Computed values

MoWS₄ [P6̄m2, #187], external pressure of 1.5 GPa / PET-OMAD-S+D3(BJ) (machine-learned potential) / atomic volume 16 Å³ per atom
TiZrO₄ [Cmmm, #65], uniaxially strained by +0.75% along [001] / HSE06 / calculated Eg^dir 3.768 eV [measured: unstrained TiZrO4 (alloy, Pbcn): band gap 3.65 eV (diffuse reflectance at room temperature)]
CaMg2Al2 [Cm] / PET-OMat-S (machine-learned potential) / lowest optical-branch frequency at the BZ center (negative for an imaginary mode) 95.37 1/cm
PbSnO3 [Pm-3m], on the lattice of PbTiO3 / PBEsol / mh* (harmonic average over directions) 0.600 mₑ
SnCu₂O₄ [I4̄2m, #121] / PBEsol / enthalpy of formation -0.8 eV per atom
ZnGaInO₄ [R3m, #160], (0001) in-plane biaxial strain of -0.75% / PBE / calculated band gap Eg 1.1 eV [measured: unstrained ZnGaInO4 (R-3m): band gap 3.27 eV (powder, optical gap)]
ZnMgO₂ [Cm, #8], external pressure of 6 GPa / PET-OMat-S (machine-learned potential) / atomic volume 12 Å³ per atom
Au [Fm3̄m, #225] / rVV10 / atomic volume 19 Å³ per atom [measured: volume 16.96 Å³/atom (diffraction)]
GeSb₂Se₂Te₂ [R3̄m, #166], (0001) in-plane biaxial strain of -1.5% / LDA / DOS within ~0.2 eV of EF 0.167 states/eV per atom / elastic strain energy 2.776 meV per atom / half-trace of the in-plane stress tensor (compression negative) -0.965 GPa
CrNaO₂ [C2/m, #12] / r²SCAN+rVV10 / atomic volume 10 Å³ per atom
Zn₃Hg₅SSe₇ [R3m, #160] / Stillinger-Weber (force field) / atomic volume 26 Å³ per atom
BaCaTi2O6 [Imm2] / rigid-ion Morse (force field) (remark: doubtful) / atomic volume 12 Å³ per atom
hexagonal GeSb4Te7 [P-3m1], +2.4% biaxial strain in the (0001) plane, other dimensions held / r²SCAN+rVV10 / calculated band gap Eg 0.4 eV [measured: GeSb4Te7 (amorphous): optical gap 0.5 eV (film, optical transmission)]
InCuBr₄ [P2/m, #10] / PBE+D3(BJ) / lowest optical-branch frequency at the BZ center (negative for an imaginary mode) 11.46 1/cm
Pb2SnTiO6 [P4mm] / PBEsol / lowest optical-branch frequency at the BZ center (negative for an imaginary mode) 27.32 1/cm
Ga₄ZnCdO₈ [F4̄3m, #216] / GFN1-xTB (tight binding) / arithmetic mean of the Voigt and Reuss shear moduli 30.34 GPa / modulus of elasticity (Hill average) 81.53 GPa / elastic stiffness constant C11 111.7 GPa / elastic stiffness constant C12 74.53 GPa / elastic stiffness constant C44 42.12 GPa / VRH Poisson's ratio 0.344